| formula | space group | system | method | remark | volume [Å³ per atom] | experimental value |
|---|---|---|---|---|---|---|
| BN | F-43m | +2.4% biaxial strain in the (110) plane | DFT-r2SCAN | - | 6.2 | unstrained BN (F-43m): volume = 5.91 Å³/atom (diffraction) |
| AgTlSe2 | R-3m | - | DFT-PBEsol | - | 22.5 | AgTlSe2 (P-31m): volume = 28.01 Å³/atom (diffraction) |
| Ti2CSi MAX phase | - | (0001) biaxial strain, ε = +1.5% | mBEEF | - | 13.0 | - |
| TiTaHfAl5 | P4/mmm | - | r2SCAN-L | - | 16.5 | - |
| NiTi | #11 | ε_[100] = +1%, uniaxial | HISS | - | 13.3 | unstrained NiTi (P21/m): volume = 13.68 Å³/atom (diffraction) |
| InAl4N2P3 | #160 | - | vdW-DF3-opt2 | - | 17.4 | - |
| B2AsSb | #115 | - | DFT-PBEsol | - | 15.7 | - |
| BaSrPdPtH8 | Cm | - | MACE-MPA-0 (machine-learned potential) | - | 13.8 | - |
| Li3SbTe4 | #121 | - | r2SCAN+D3(BJ)-ATM | - | 31.6 | - |
| Si4SnGe3 | P1 | - | PET-OMAD-S (machine-learned potential) | - | 22.5 | - |
| 15R-zinc sulphide | - | ε_[1-100] = -1.5%, uniaxial | DFT (LDA) | - | 18.9 | unstrained ZnS (15-layer polytype, R3m): volume = 19.85 Å³/atom (diffraction) |
| SnTaNbO6 | #8 | (001) biaxial strain, ε = +0.5% | DFT-PBEsol | - | 14.5 | - |
| ScNbCo4 | #216 | - | vdW-DF-cx | - | 12.5 | - |
| trimanganese silicide | #194 | - | DFT-r2SCAN | not the ground state; doubtful | 13.0 | Mn3Si (Fm-3m): volume = 11.71 Å³/atom (diffraction) |
| SrCuIn | #12 | - | DFT-PBEsol | - | 24.4 | - |
| LiAg3I4 | #121 | (001) biaxial strain, ε = +1% | GFN1-xTB (tight binding) | - | 34.6 | - |